DFT results

Crystal	Symmetry	expt.	Functional	Computed band-gap energy [eV]
IrSn₂Ge	P2₁/c	-	r2SCAN meta-GGA	0.00
Ag₂₀Bi₃RuF₃₂	I4̄	-	HSE06 hybrid DFT	3.11
NiSe	Cmcm	-	r2SCAN meta-GGA	0.00
Ac₃SiN₄F	I4/mcm	-	r2SCAN meta-GGA	1.95
Mo₃Ir₃Pd	P6₃/m	-	r2SCAN+rVV10	0.00
Ca3N2	C2/m	Ca3N2 (α, anti-bixbyite, Ia-3): band gap = 1.55 eV	HSE06 hybrid DFT	2.42
BiAl(BO₃)₂	P3̄1c	-	G0W0 with spin-orbit coupling	5.31
Ti₃V₂Si₃	P6₃/mcm	-	GGA-PBEsol	0.00
Pd5PtSnSi2	Pm	-	r2SCAN meta-GGA	0.00
CuAlBr₄	Pna2₁	CuAlBr4 (P-42c): optical gap = 4.39 eV (powder, diffuse reflectance onset)	r2SCAN+rVV10	2.77
LiSr₃AlSb₂Se₂	P2₁/c	-	DD-r2SCANH with spin-orbit coupling	1.70
Na₄CuCl₅	C2/m	-	HSE06 hybrid DFT	4.70